First-principles data

Formula & Space group & Case & measured & Method & Result \\
\hline
RbPaO3 & Pm-3m & - & - & HSE06 hybrid DFT & calculated E$_{gap}$ 4.99 eV \\
BiRhF$_{8}$ & P$\bar{1}$ & (001) face & - & r2SCAN+rVV10 & surface formation energy 0.15 J/m2 \\
KLiNb2O6 & P4mm & (110) surface & - & r2SCAN+rVV10 & semilocal ionization energy 5.53 eV; electron affinity at the semilocal level 3.26 eV \\
ZrSe3 & P21/m & - & volume 23.89 Å³/atom (diffraction) & r2SCAN+rVV10 & mean atomic volume 24.1 Å³/atom \\
yttrium oxybromide & Pmmn & - & - & PBEsol, at the ground state's structure & estimated E$_{C}$ − E_5d(Ce³⁺) 0.96 eV \\
CaZnO2 & Pnma & - & - & r2SCAN meta-GGA & mass density 4.80 g/cm^3; energy above the convex hull of competing phases 34 meV per atom; cohesive energy of the solid 4.70 eV/atom \\
Y$_{2}$Os$_{5}$B$_{4}$ & Fmmm & - & - & r2SCAN meta-GGA & mass density 12.77 g/cm^3; energy above the convex hull of competing phases 72 meV per atom; cohesive energy of the solid 7.11 eV/atom; electronic density of states at the Fermi level N(E$_{F}$) 0.68 per eV per atom \\
ordered Mg$_{0.8}$Hg$_{0.2}$Cl$_{2}$ & R$\bar{3}$m & - & - & r2SCAN+rVV10 & formation energy per atom -1.94 eV/atom \\